hybrid DFT (HSE06) predicts that FeNaO2 (P213) has an atomic volume of 14.7 Å³/atom. In experiments on FeNaO2 (Pna21), the volume is 13.60 Å³/atom (diffraction).

DFT (r2SCAN) predicts that h-W2N3 (nonmagnetic calculation) has a formation energy per atom of -0.19 eV atom⁻¹.

DFT (r2SCAN) predicts that AlScZnMgS5 (P3m1) has a crystal density of 2.92 g cm⁻³, an energy above the convex hull of competing phases of 77 meV per atom and an atomization energy per atom of 4.32 eV atom⁻¹.

DFT (r2SCAN) predicts that In2ScS4 (Imma) has a magnetization M of 0.00 Bohr magnetons per atom.

DFT (r2SCAN) predicts that GaIrMn4 (P21/m) has a maximum local magnetic moment of 3.68 Bohr magnetons, a μ0M of 0.00 T, a magnitude of the spin polarization at the Fermi level of 0.00 % and an energy by which FM order is favored over the best competing order of -229 meV per magnetic atom.

r2SCAN+rVV10 predicts that Ta2S5 (P21/m) has a crystal density of 6.42 g cm⁻³, an energy above the convex hull of competing phases of 37 meV per atom, an atomization energy per atom of 5.61 eV atom⁻¹ and a DOS(EF) of 0.30 per eV per atom.

hybrid DFT (HSE06) gives Ba2LuO3(O2) (P21/c) a formation energy per atom of -2.50 eV atom⁻¹.

DD-RSH-CAM with spin-orbit coupling predicts that fluorite-type BaCl2 has a calculated DD-RSH-CAM direct–fundamental gap difference Eg,dir − Eg of 0.09 eV.

r2SCAN+rVV10 predicts that a (01-1)-oriented surface of V3KTe3 (P-1) has an E_surf of 0.32 J m⁻².

DFT (r2SCAN) gives BiMn6Ba4SbAs6 (Immm) a magnetization M of 0.00 Bohr magnetons per atom.

DFT (r2SCAN) predicts that ZrB8 (C2/m) has a formation energy per atom of -0.25 eV atom⁻¹.

r2SCAN+U predicts that lambda-CoO2 has a maximum local magnetic moment of 1.06 Bohr magnetons, a μ0M of 0.00 T and an energy by which FM order is favored over the best competing order of -20 meV per magnetic atom.

DFT (r2SCAN) gives Mn5Nb2Ti3 (R-3m) an atomic volume of 15.0 Å³/atom.

r2SCAN+rVV10 gives Zn4PF5 (P21) a calculated bandgap energy of 0.44 eV.

r2SCAN+rVV10 gives Ta2HfO7 (C2/c) a crystal density of 8.99 g cm⁻³, an energy above the convex hull of competing phases of 16 meV per atom and an atomization energy per atom of 7.67 eV atom⁻¹.

DFT (r2SCAN) predicts that Mn2MoC (C2221) has a G-modulus of 92 GPa and a Young's modulus E of 232 GPa.